DFT results

DFT-r2SCAN predicts that Mo4SSe7 (P3m1) has a calculated largest energy gap near the Fermi level of 0.698 eV and a calculated gap between the highest occupied and lowest unoccupied levels of 0.698 eV. DFT-r2SCAN predicts that Mg substituting for Al (site 1 of 7) in Al7P2As5 (R3m) (1 in 21) has a calculated largest energy gap near the Fermi level of 1.620 eV and a calculated gap between the highest occupied and lowest unoccupied levels of 0.000 eV. DFT-r2SCAN gives Cl on the O site (Cl_{O}) in Ba₂ZrTiO₆ (Fm-3m, cubic) (1-in-24 replacement) a calculated largest energy gap near the Fermi level of 2.736 eV and a calculated gap between the highest occupied and lowest unoccupied levels of 0.000 eV. Experiment gives undoped Ba2ZrTiO6 (alloy, Pm-3m) a band gap of 3.3 eV (diffuse reflectance). SCAN predicts that wurtzite aluminium arsenide has a calculated largest energy gap near the Fermi level of 2.080 eV and a calculated gap between the highest occupied and lowest unoccupied levels of 2.080 eV. In experiments on AlAs (F-43m), the band gap is 2.16 eV (298 K).